Q: What does DFT (PBE) give for Ga2Si2O7 (Fd-3m) (at 6 GPa)?
A: The mean electron effective mass is 0.29 m_e.

Q: What does PET-OMat-S (machine-learned potential) give for TaSbO5 (Pmma) (at 8 GPa)?
A: The volume is 13.6 Å³/atom.

Q: What does SevenNet-l3i5 (machine-learned potential) give for ScWSiGe (Pmc21) (remark: doubtful: it relaxed to a cell whose proportions differ from the given one's by over 8%)?
A: The bulk modulus is 160 GPa.

Q: What does PBE+D3(BJ) give for Zn6Sb3BrCl2 (P31m)?
A: The density is 4.554 g/cm³, the mean distance to the nearest neighbour is 2.591 Å, the lattice constant a is 7.602 Å, the lattice constant c is 6.618 Å and the mean distance from the Sb site to its 4 nearest neighbours is 2.555 Å.

Q: What does DFT (PBEsol) give for BiNbO2 (R-3m)?
A: The density is 7.808 g/cm³, the mean distance to the nearest neighbour is 2.339 Å, the lattice constant a is 3.100 Å, the lattice constant c is 25.59 Å and the mean distance from the Bi site to its 6 nearest neighbours is 3.100 Å.

Task: estimate the SevenNet-0+D3(BJ) (machine-learned potential) result for CdZnPt2F12 (P-1).
Answer: volume 13.3 Å³/atom

Q: What does DFT (PBEsol) give for Lu3ZrTe4 (Pm-3m)?
A: The formation energy is -0.96 eV/atom.

Q: What does DFT (PBEsol) give for CaCuH3 (Pm-3m)?
A: The formation energy is -0.39 eV/atom.

Task: estimate the PET-MAD-S 1.6+D3(BJ) (machine-learned potential) result for ordered W0.5Mo0.5O2 (P-6m2) (under uniaxial strain of -0.5% in the [1-100] direction).
Answer: energy relative to the unstrained cell 0.306 meV/atom and uniaxial stress, positive in tension -2.026 GPa

Task: estimate the DFT (PBE) result for a two-dimensional structure of HfZrSe2Te2.
Answer: work function 4.84 eV

Q: What does DFT (PBEsol) give for Zn3SeTe2 (I-4m2)?
A: The bulk modulus is 54 GPa.

Task: estimate the HSE06@PBE result for ferroelectric LiNbO3 (R3c) (+1.6% uniaxial strain along [0001]).
Answer: calculated band gap 5.43 eV
Measurements on unstrained LiNbO3 (R3c) find an optical gap of 3.78 eV.

Task: estimate the MACE-MPA-0 (machine-learned potential) result for ordered TiHg0.5Cd0.5 (Fm-3m).
Answer: volume 19.0 Å³/atom

Q: What does PBE0@PBE give for TaNbSb2O10 (Pm) (+1.5% (100) biaxial strain)?
A: The calculated smallest direct gap is 4.097 eV.

Task: estimate the LAK result for PtCu3 (Pm-3m).
Answer: volume 13.2 Å³/atom

Task: estimate the WC result for Ba2ScTaO6 (Pmm2) (under uniaxial strain of +3% in the [100] direction).
Answer: calculated smallest direct gap 1.355 eV
In the lab, unstrained Ba2ScTaO6 (Fm-3m) shows a band gap of 4.66 eV (powder, diffuse reflectance).